[WC] FeNi [Pm-3m]: net magnetic moment μ = 1.76 Bohr magnetons per atom [experimental value: Fe0.5Ni0.5 (alloy, Fm-3m): saturation moment per atom 1.69 μB (experimental value quoted from Swartzendruber et al.)]
[PBE] RhCo [R-3m], (11-20) surface, 7.9 Å film: net magnetic moment μ = 1.27 Bohr magnetons per atom
[PBE+D3(BJ)] VSnSe₄ [P2/m], nanosheet, 1L (remark: doubtful): net magnetic moment μ = 0.16 Bohr magnetons per atom
[r2SCAN] CoCu [C2/m], (100) surface, 16.2 Å film: net magnetic moment μ = 0.89 Bohr magnetons per atom